Simulation summary

[r²SCAN] NaRuF6 (P312): volume = 14.3 Å³/atom
[TASK] CdInSbSe (R3m): mean electron mass = 0.08 m_e
[GGA-PBEsol] NaLi2YAs2 (P-3m1): lowest optical phonon at the zone centre (negative if imaginary) = 117.3 cm⁻¹
[LDA] WCu5 (R32) (remark: doubtful: it includes the strain energy of another functional's geometry): energy of formation = 0.36 eV/atom
[GGA-PBEsol] InAl2BN4 (P-42m), biaxially strained by +1% in the (001) plane: energy relative to the unstrained cell = 1.907 meV/atom, mean in-plane stress, positive in tension = 3.120 GPa
[MACE-MPA-0 (machine-learned potential)] InGa5Al2O12 (P1): volume = 10.3 Å³/atom
[HSE] TaNbCu3In3 (P4mm): density of states within about 0.2 eV of the Fermi level = 0.375 states/eV per atom
[SevenNet-l3i5 (machine-learned potential)] In6P2AsSb3 (P3m1): lowest optical phonon at the zone centre (negative if imaginary) = 20.94 cm⁻¹
[LDA+U] La2Si2O7 (C2/m): hole mass (harmonic mean over directions) = 1.234 m_e
[HSE] RuCu2Al (Pmmm): theoretical band gap = 0.00 eV
[HSE] SnSi5 (C2/m): mean electron mass = 0.26 m_e
[r²SCAN] Y2GeO5 (Cmc2_1), biaxially strained by +2% in the (001) plane: lattice constant a = 15.15 Å, lattice constant b = 5.580 Å, lattice constant c = 5.219 Å, density = 4.973 g/cm³, mean distance to the nearest neighbour = 1.968 Å, shortest distance from Y to its first shell of neighbours = 2.186 Å; vs expt.: unstrained Y2GeO5 (phase not stated): density 4.83 g/cm³
[HSE06+D3] H2P2ZrO6 (P-3m1) (remark: without LO-TO splitting): top optical phonon = 2569 cm-1
[r²SCAN] Sr2NF (R-3m): density = 4.590 g/cm³, mean distance to the nearest neighbour = 2.617 Å, lattice constant a = 3.772 Å, lattice constant c = 18.34 Å, mean distance from the Sr site to its 6 nearest neighbours = 2.664 Å
[LDA] InNbO4 (I41/a) (remark: doubtful: it includes the strain energy of another functional's geometry): energy of formation = -2.54 eV/atom
[mBEEF] MoFe2AlN (P4/mmm): energy of formation = -0.26 eV/atom
[r²SCAN] PdAlO2 (P6_3/mmc), same cell size and shape as PdGaO2: mean distance to the nearest neighbour = 1.977 Å, mean distance from the Al site to its 6 nearest neighbours = 1.945 Å
[LDA] B2 NiMn, -1.6% axial strain in the [110] direction: volume = 11.4 Å³/atom; vs expt.: unstrained NiMn (Pm-3m): volume 13.23 Å³/atom (diffraction)
[r²SCAN] In2Ga3P2As3 (Imm2), under biaxial strain of +2% in the (001) plane, other dimensions fixed: theoretical band gap = 0.52 eV
[r2SCAN+D3(BJ)] Cs2SeI4 (I4/mmm), biaxially strained by +2.4% in the (001) plane: theoretical band gap = 1.78 eV
[GGA-PBEsol] HfSi2GeO8 (Cmmm): hole mass (harmonic mean over directions) = 1.545 m_e, shear modulus (Hill average) = 145.5 GPa, Young's modulus (Hill average) = 366.9 GPa, Poisson's ratio (Hill average) = 0.261, longitudinal speed of sound in a polycrystal = 8.367 km/s
[BLYP] Mg3Zn2Se2Te3 (R3m), biaxially strained by +2% in the (10-10) plane: theoretical smallest direct gap = 0.616 eV
[MACE-MPA-0 (machine-learned potential)] FeCo4Ga3 (P4/mmm): elastic constant C44 = 118.0 GPa, Poisson's ratio (Hill average) = 0.290, longitudinal speed of sound in a polycrystal = 5.857 km/s, transverse speed of sound in a polycrystal = 3.184 km/s, elastic Debye temperature = 463.0 K
[LDA+SOC] FrNbN2 (Fd-3m): volume = 21.4 Å³/atom